Calculated properties

Within PBE, fluorite-type Al₂Cu(110) surface (film thickness 10.2 Å) (remark: doubtful) is found to have a density of states within about 0.2 eV of the Fermi level of 0.323 states/eV per atom.
Within PBEsol, Au₂CuSn₃ intermetallic in P3̄m1 is found to have a density of states within about 0.4 eV of the Fermi level of 0.363 states/eV per atom.
Hf3CoNiSi3 in Cmc21 was studied in optB88-vdW, where its density of states within about 0.4 eV of the Fermi level equals 0.613 states/eV per atom.
Within PBEsol, LiB2C4 in Amm2 is found to have a lattice constant a of 3.610 Å, a lattice constant b of 7.894 Å and a lattice constant c of 4.521 Å.
Within r2SCAN, Al₂B₂PN₃ in P3m1 (remark: doubtful: it includes the strain energy of another functional's geometry) is found to have an energy of mixing from AlBN2 and AlBP2 in the P3m1 structure of -14.54 meV/atom.
Within r2SCAN+D4, Cd₅Hg₂ZnSe₈ (cadmium mercury zinc selenide) in Cm is found to have a computed widest gap near the Fermi level of 0.667 eV and a computed gap between filled and empty levels of 0.667 eV.
The (112̄0) surface plane of TiSnSe (titanium tin selenide) in P3m1 (film thickness 6.7 Å) was studied in MACE-MPA-0 (machine-learned potential), where its surface energy equals 0.5 J/m2.
Within PBE, Pd6Ge2Si in P-62m (remark: without LO-TO splitting) is found to have a top optical phonon of 345 cm-1.
Within HSE06@PBE, the (100) surface of SrI2 in Pnma (18.9 Å film) is found to have a computed band gap of 4.7 eV.
Within r2SCAN+D3(BJ), ordered SnSe₀.₅S₁.₅ in P3̄m1 is found to have a volume of 24 Å³/atom.
A 2D form of boron nitride in Fmm2 (4L) was studied in LDA, where its electron affinity equals 2.5 eV. In the lab, BN (cubic, F-43m) shows an electron affinity of -0.3 eV.
zinc fluoride in Fm3̄m was studied in SevenNet-0 (machine-learned potential), where its volume equals 11 Å³/atom. As measured, ZnF2 (P42/mnm) has a volume of 11.56 Å³/atom (diffraction).
A neutral W-on-Te antisite in a sheet of WTe2 (36-atom cell) was studied in HSE06, where its ionization energy equals 4.2 eV.
Within r2SCAN, As incorporated on the Si sublattice (AsSi) (next to 4 Si) in Ge₂Si₅C in I4̄ (1 in every 20 substituted) is found to have a lattice constant a of 5.255 Å, a lattice constant c of 10.20 Å, a mean distance from the doped site to its 4 nearest neighbours of 2.391 Å and a change in volume per atom of 0.043 %.
The (001) surface of Ge in P43212 (5.3 Å film, hydrogen-capped) was studied in PBE, where its electron affinity equals 3.3 eV.
Within PBEsol, a (110) thin film of KHg₂ intermetallic (≈11-Å-thick layer) is found to have a work function of 2.8 eV.
Within LDA, the (010) surface plane of TaVH (tantalum vanadium hydride) in Fdd2 (film thickness 6.8 Å) is found to have a computed band gap of 0.0 eV.
CuSi₂P₃(112̄0) surface in P3m1 (film thickness 7.5 Å) was studied in LDA, where its density of states within about 0.2 eV of the Fermi level equals 0.488 states/eV per atom.
ordered Hf₀.₂₅Ti₀.₇₅O₂ in I4̄2m was studied in PET-MAD-S 1.6 (machine-learned potential), where its volume equals 10 Å³/atom.
Al₄GeO₈(001) surface in C2/m (film thickness 7.6 Å) was studied in rigid-ion Morse (force field), where its surface energy equals 2.2 J/m2.
The (010) surface of NbW2Mo in Imm2 (9.1 Å film) was studied in PBE, where its mean distance to the nearest neighbour equals 2.710 Å, its distance between the film's outermost nuclei equals 6.851 Å and its shortest distance between two atoms equals 2.673 Å.
Within vdW-DF-cx, ordered FeSe₀.₅Te₀.₅ in Pmmn is found to have a density of states within about 0.2 eV of the Fermi level of 1.031 states/eV per atom, a spin polarisation near the Fermi level of -36.35 % and a largest spin moment on one atom of 1.778 μB.
A 2D form of ordered Ge₀.₅Si₀.₅P in Cm (layer count 1) was studied in PBE+D3(BJ), where its ionization energy equals 5.7 eV.
Ga incorporated on the Si sublattice (GaSi) (site 1 of 2) in alpha-silicon nitride (1 in every 12 substituted) was studied in PW91 (remark: doubtful: it includes the strain energy of another functional's geometry), where its substitution energy equals 3.8 eV.